First-principles data

Compound  Symmetry  experimental value  Theory  Result
CaNi2Ga2B  P4/mmm, #123  -  DFT (r2SCAN)  3d-projected local density of states at the Fermi level per eV per calcium atom 0.29; 3d-projected local density of states at the Fermi level per eV per nickel atom 0.39; 4s-projected local density of states at the Fermi level per eV per gallium atom 0.036; 4p-projected local density of states at the Fermi level per eV per gallium atom 0.29; 2p-projected local density of states at the Fermi level per eV per boron atom 0.19
C28H24N6NiO4S4  P-1, #2  -  r2SCAN+rVV10 shifted to the HSE06 gap  calculated energy difference ΔE (absorption onset minus band gap) 0.08 eV; energy at which direct absorption first reaches 10 per micrometre 2.43 eV; direct absorption coefficient at 589 nm 0.080 per μm; maximum theoretical PV efficiency for a 0.5-micrometer-thick absorber (direct absorption only) 14.7 %
YScCr2O8  F222  -  r2SCAN+U  CBM effective mass 3.90 m_0
La2PuO6  Immm, #71  -  DFT (r2SCAN)  effective density of states at the valence band edge at 300 K 4.6e+20 cm⁻³; energy separation to the next valence band of the same spin 0.24 eV; energy separation between the spin-up and spin-down valence-band maxima 0.42 eV
FeCo2Pd6  C2/m, #12  -  DFT (r2SCAN)  logarithmic derivative of the magnetic moment with respect to volume 0.08; modulus of hydrostatic compression 173 GPa
Zr2Ni2Sn  Cmmm, #65  -  DFT (r2SCAN)  ε2^inter(3 eV) 18; ε2^inter(5 eV) 10
CsLu(SeO4)2  P-3, #147  -  DFT (r2SCAN)  second-order elastic constant C11 39.2 GPa; second-order elastic constant C12 1.1 GPa; second-order elastic constant C13 11.0 GPa; second-order elastic constant C33 22.3 GPa; second-order elastic constant C44 15.1 GPa; second-order elastic constant C14 0.9 GPa
ε-GaSe  -  smallest direct gap 2.13 eV (ε, single crystal, 4.2 K, magneto-optical absorption), band gap 2.1 eV (layered bulk, photoluminescence)  GW (G0W0@r2SCAN)  calculated Eg (direct) 2.18 eV; quasiparticle renormalization factor Z at the VBM 0.78; QP renormalization factor Z_CBM 0.80; calculated band gap including spin-orbit coupling 2.16 eV; calculated min. direct gap (incl. SOC) 2.16 eV